Computed values

With PBEsol, we obtain for the (101) surface of φ-AgIn2 (4.3 Å film) (remark: doubtful) a density of states N(E) averaged over approximately EF ± 0.2 eV of 0.594 states/eV per atom.
With PBEsol, we obtain for the (001) surface of Ba2SnO4 (space group I4/mmm) (20.2 Å film) (remark: doubtful: it includes the strain energy of another functional's geometry) a surface energy σ of 0.6 J/m^2.
With PET-OMat-S (machine-learned potential), we obtain for InAlPSb (space group P3m1) a C44 of 22.18 GPa, a Hill-averaged Poisson ratio of 0.276, a Vickers hardness HV from an empirical formula of 4.125 GPa, a polycrystalline longitudinal sound velocity of 4.516 km s⁻¹, a polycrystalline transverse sound velocity of 2.511 km s⁻¹ and a Debye temperature derived from elastic moduli of 273.5 K.
With LDA, we obtain for GeSb2STe3 (space group R3m) an average volume per atom of 27 A^3/atom.
Calculations on a (110) film of BeFeNiSi (about 8 Å thick, with Zn for the outermost Be) with PBEsol yield a theoretical band gap of 0.0 eV.
With PBE, we obtain for the (11-20) surface of Ti2InC MAX phase (4.7 Å film) a density of states N(E) averaged over approximately EF ± 0.2 eV of 0.881 states/eV per atom.
With PBEsol, we obtain for a neutral vacancy on the Zr sublattice (V_Zr) in SrZrAs2 (space group R-3m) (28-atom cell, from the pure elements) a ΔEf of 5.9 eV.
With PET-MAD-S 1.6 (machine-learned potential), we obtain for the (100) surface of In2GaAs3 (space group I-4m2) (8.3 Å film) a surface energy σ of 0.6 J/m^2.
Calculations on a P dopant on a C site (P_C) (next to 3 Si and 1 Ta) in TaSiC2 (space group R3m) (1 in 14) with PBE yield a unit cell dimension a of 3.238 Å, a lattice parameter c of 16.95 Å, a doped-site bond distance d_avg, averaged over the 4 nearest neighbours of 2.308 Å and a per-atom volume change ΔV/V0 of 3.158 %.
Calculations on SrCaTi2O6 (space group Fm-3m) with LDA (remark: doubtful: it includes the strain energy of another functional's geometry) yield a ΔE_mix vs. Pm-3m SrTiO3 and Pm-3m CaTiO3 of 2.371 meV per atom.
Calculations on a neutral vacancy on the S sublattice (V_S) (5-fold site) in BaTiS3 (space group Pm) (30-atom cell) with PBE yield a theoretical energy of the lowest unoccupied state relative to the highest occupied state of 0.000 eV.
With LDA, we obtain for a neutral vacancy on the Mo sublattice (V_Mo) (site 2 of 4) in Mo4SSe7 (space group P3m1) (36-atom cell, from the pure elements) (remark: doubtful: it includes the strain energy of another functional's geometry) a ΔEf of 5.5 eV.
With PBE+D3, we obtain for Sn3S4TeSe (space group P3m1) an E_f of -0.3 eV per atom.
Calculations on MoSSe (space group P-3m1) (under -3% of biaxial strain in the (0001) plane (on the ordered crystal's own axes)) with PBE+D3(BJ) yield a theoretical width of the largest electronic gap close to EF of 0.651 eV and a theoretical energy of the lowest unoccupied state relative to the highest occupied state of 0.651 eV. When MoSSe (P3m1) is measured, the optical gap is 1.68 eV (film, 1 layer, photoluminescence).
Calculations on Ti2WMoTe8 (space group P3m1) with rev-vdW-DF2 yield a unit cell dimension a of 3.617 Å and a lattice parameter c of 27.74 Å.
Calculations on the (110) surface of TiVMnFe (space group P4mm) (6.1 Å film) with AM05 (remark: doubtful: it includes the strain energy of another functional's geometry) yield a surface energy σ of 3.3 J/m^2.
Calculations on the (11-20) surface of CdZnO2 (space group P3m1) (6.8 Å film) with PBEsol yield an E_vac − E_VBM of 5.9 eV.
With LDA, we obtain for Cd2Mg5Zn3Te10 (space group Pm) a directional harmonic mean hole mass ⟨1/mh*⟩⁻¹ of 0.298 m_e.
With PBE, we obtain for the (100) surface of HfTi3 (space group Imm2) (6.0 Å film) (remark: doubtful: it includes the strain energy of another functional's geometry) a surface energy σ of 2.0 J/m^2.
Calculations on a sheet of Pt2SSe3 (space group Pm) (1 layer) with r2SCAN+D3(BJ) (remark: doubtful) yield a CBM depth below vacuum of 4.6 eV.
Calculations on a Ta dopant on a Ti site (Ta_Ti) in TiPtSi2 (space group Pmn2_1) (25% Ta) with PBE yield a density of states N(E) averaged over approximately EF ± 0.4 eV of 0.438 states/eV per atom.
Calculations on the (11-20) surface of Al4P2AsSb (space group R3m) (8.0 Å film) with PBEsol yield a theoretical minimum direct band gap of 1.119 eV.
With PBE+D3(BJ), we obtain for a sheet of 1T-SnSe2 (space group P-3m1) (5 layers) an energy of cleavage of 0.4 J/m^2.
Calculations on In2PAs (space group I-42d) with PET-OMat-S (machine-learned potential) yield a wavenumber of the lowest-lying optical phonon at the Brillouin zone centre (negative if imaginary) of 58.09 cm⁻¹.
With LDA, we obtain for the (10-10) surface of Ge3Si (space group P6_3mc) (13.6 Å film, hydrogen-capped) a theoretical minimum direct band gap of 0.586 eV.
With PBEsol, we obtain for the (100) surface of ZrTiO4 (space group Pmn2_1) (3.9 Å film) an E_vac − E_VBM of 7.6 eV.
With PBEsol+D3, we obtain for the (001) surface of Li4NF (space group I4_1/a) (9.8 Å film) an E_vac − E_VBM of 2.1 eV.
Calculations on the (100) surface of Ga2AlPAs2 (space group I-4m2) (7.9 Å film) with r2SCAN yield a CBM depth below vacuum of 4.1 eV.
Calculations on neutral antisite Al on the Ga sublattice (Al_Ga) in Ga2Al3 (space group Immm) (35-atom cell) with LDA yield a density of states N(E) averaged over approximately EF ± 0.4 eV of 0.386 states/eV per atom.
Calculations on the (100) surface of TaWMo (space group Fmm2) (6.4 Å film) with PBE yield a theoretical band gap of 0.0 eV.
Calculations on the (110) surface of NbP (space group I4_1md) (10.6 Å film) with PET-MAD-S 1.6 (machine-learned potential) yield a surface energy σ of 2.2 J/m^2.
Calculations on a Br dopant on a Se site (Br_Se) in pyrite-type PdSe2 (1 in 16) with PBE (remark: doubtful: it includes the strain energy of another functional's geometry) yield an energy of substitution of 0.3 eV.